crystal, space group, case, measured, theory, remark, result
CNZr₃, R3̄, "(0001) surface plane, film thickness 5.3 Å", -, PET-OMat-S (machine-learned potential), -, specific surface energy 2.65 J m-2
CGeSi₂, Pmn2₁, "(100) surface plane, film thickness 6.7 Å", -, LDA, -, specific surface energy 1.36 J m-2
MnSn₂ (manganese distannide), I4/mcm, "(101) surface plane, film thickness 4.1 Å", -, PBE, doubtful: it includes the strain energy of another functional's geometry, specific surface energy 0.59 J m-2
ordered Sn₀.₅Si₀.₅O₂, I4̄, "(100) surface plane, film thickness 5.3 Å", -, r²SCAN, -, ionization energy 8.04 eV
stishovite (SiO2), P42/mnm, "neutral Si vacancy, 24-atom cell", -, r²SCAN, "doubtful: the moment doesn't fit the electron count, so bands are partly filled on this k-mesh", total spin magnetic moment of the cell 3.656 μ_B; largest local magnetic moment (spin contribution) 0.497 μ_B
Sn2Si4C3Ge3, P3m1, -, -, PBEsol, -, lattice parameter along the a axis 3.644 Å; lattice parameter c 18.15 Å
ordered Ga₀.₅Al₀.₅BN₂, P3m1, -, -, PBE, -, K0 235 GPa
Zn3SSeTe, P3m1, "neutral S-on-Se antisite, 24-atom cell", -, HSE06@PBE, -, computed largest gap near EF 1.206 eV; computed E_gap (HOMO-LUMO) 1.206 eV
Co₂Fe₄MnPt, P4/mmm, -, -, PBE, -, density 10.01 g/cm³; mean nearest-neighbour distance 2.475 Å; lattice parameter along the a axis 5.842 Å; lattice parameter c 2.873 Å; average bond length from Co to its 8 closest atoms 2.518 Å; average bond length from Mn to its 8 closest atoms 2.434 Å
CoRu, P2/m, -, -, PBE, -, DOS within ~0.2 eV of EF 1.478 states/eV per atom; spin polarization near EF -7.61 %; largest local magnetic moment (spin contribution) 1.127 μ_B
RuCoAl2, P4/mmm, "(110) surface, 8.2 Å film", -, PBEsol, -, mean nearest-neighbour distance 2.470 Å; slab thickness between the outermost nuclei 6.274 Å; closest atom–atom distance 2.402 Å
Au₅CuSn₆, R3̄, -, -, optB88-vdW, doubtful: it includes the strain energy of another functional's geometry, formation energy per atom -0.15 eV/atom
Sb2Te3, Immm, "(010) surface, 12.5 Å film", Sb2Te3 (R-3m): work function = 4.45 eV, PBEsol, -, electron work function 4.30 eV
ordered PbZr₀.₅Ti₀.₅O₃, Pmm2, "point defect Sb_Pb, site fraction 1/8", -, PBE, doubtful, total spin magnetic moment of the cell 0.000 μ_B; largest local magnetic moment (spin contribution) 0.000 μ_B
ordered In₀.₅Al₀.₅N, P3m1, "(112̄0) surface plane, film thickness 5.0 Å", -, PBEsol, -, CBM depth below vacuum 4.53 eV
cubic boron arsenide, -, "(110) surface plane, film thickness 16.9 Å", -, PBE, doubtful: it includes the strain energy of another functional's geometry, specific surface energy 1.48 J m-2
LiNbO3-type ZnSnO3, R3c, "Sb substituting for Sn, 1 in 8", undoped ZnSnO3 (R3c): band gap = 3.4 eV, r2SCAN+rVV10, -, computed largest gap near EF 1.650 eV; computed E_gap (HOMO-LUMO) 0.000 eV
AsClS₂Sn₄, Pm, -, -, rev-vdW-DF2, -, average bond length from Sn to its 3 closest atoms 2.717 Å
tetragonal tungsten trioxide, P4/ncc, -, "a = 5.288, c = 7.863 Å (diffraction)", PBEsol, -, lattice parameter along the a axis 5.250 Å; lattice parameter c 7.852 Å
L12 CuNi₃, -, "(111) surface plane, film thickness 8.1 Å", -, PBEsol, -, DOS within ~0.2 eV of EF 1.362 states/eV per atom; spin polarization near EF -67.60 %; largest local magnetic moment (spin contribution) 0.534 μ_B
Ta3NbSi4C8, I-4m2, "neutral Si-on-Ta antisite (site 2 of 2), 32-atom cell, from the pure elements", -, PBEsol, -, formation enthalpy -0.89 eV
BiPb, -, "thin film exposing the (010) face, film thickness ~13 Å, plane indexed on the ordered lattice", -, PBE+D3(BJ), -, electron work function 3.90 eV
hexagonal cadmium telluride, P6₃mc, "(101̄0) surface plane, film thickness 4.0 Å", CdTe (F-43m): ionisation energy = 5.8 eV, HSE03, -, ionization energy 5.65 eV
In2GaAl2P5, Cm, "Si substituting for P (site 3 of 5), 1 in 15", -, PBEsol, -, substitutional energy 1.76 eV